Calculated properties

Task: estimate the PBEsol result for Co1 Mn2 V3 in No. 123.
Answer: formation energy -0.24 eV per atom

Q: What does PBEsol give for Au1 Fe2 Pd3 in No. 123?
A: The lowest zone-center optical phonon frequency (negative if imaginary) is 66.05 cm-1.

Q: What does HSE03 give for the (101) facet of Mn1 Rh4 Ti5 in No. 123 (d<sub>slab</sub> = 5.8 Å)?
A: The computed electronic band gap is 0.00 eV.

Task: estimate the HSEsol+SOC result for the neutral Se vacancy (site 3 of 4) in ordered W<sub>0.5</sub>Mo<sub>0.5</sub>Se<sub>2</sub> in No. 160 (calculated in a cell of 24 atoms).
Answer: computed max. energy gap near E<sub>F</sub> 0.530 eV and computed HOMO-LUMO energy gap ΔE<sub>HL</sub> 0.530 eV
Experimentally, W0.5Mo0.5Se2 (monolayer, P63/mmc) has an optical gap of 1.57 eV (monolayer, 300 K, photoluminescence).

Q: What does vdW-DF-C09 give for the neutral Ca vacancy (13-fold site) in Ca2 Pd3 Sn2 in No. 160 (calculated in a cell of 28 atoms) (remark: doubtful: the cell, or its vacuum, may be too small for this result)?
A: The density of states within about 0.4 eV of the Fermi energy is 0.549 states/eV per atom.

Task: estimate the r2SCAN result for MoWGa4Sb2O16 in Immm (remark: doubtful: the cells may be in different spin or electronic states, so their differences needn't come from the stated change).
Answer: volume per atom 10.8 Å^3/atom

Task: estimate the HSE06 result for a Hf atom occupying a Sc lattice site in Sb1 Sc1 Sr1 in No. 139 (1 out of 10) (remark: doubtful: it includes the strain energy of another functional's geometry).
Answer: substitutional energy 0.78 eV

Q: What does AM05 give for Mg3Lu4Co2 in P2/m?
A: The density of states within about 0.4 eV of the Fermi energy is 0.865 states/eV per atom.

Task: estimate the PBEsol result for the (001) facet of Ni1 O3 Sr1 in No. 62 (d<sub>slab</sub> = 8.0 Å).
Answer: total magnetic moment per atom 0.17 μB per atom

Task: estimate the vdW-DF-cx result for Cu1 Te2 Y1 in No. 10.
Answer: computed max. energy gap near E<sub>F</sub> 0.235 eV and computed HOMO-LUMO energy gap ΔE<sub>HL</sub> 0.235 eV
Measurements on Cu1 Te2 Y1 (low-temperature trigonal, P-3m1) find a band gap of 0.6 eV (ceramic).

Q: What does r2SCAN give for the (110) facet of Al3 Cu1 Ru1 in No. 107 (d<sub>slab</sub> = 8.8 Å)?
A: The mean NN distance is 2.527 Å, the film thickness (nucleus to nucleus) is 6.841 Å and the minimum distance between any two atoms is 2.457 Å.

Task: estimate the HSE06 result for Au1 Sb1 Ta6 in No. 115.
Answer: computed electronic band gap 0.00 eV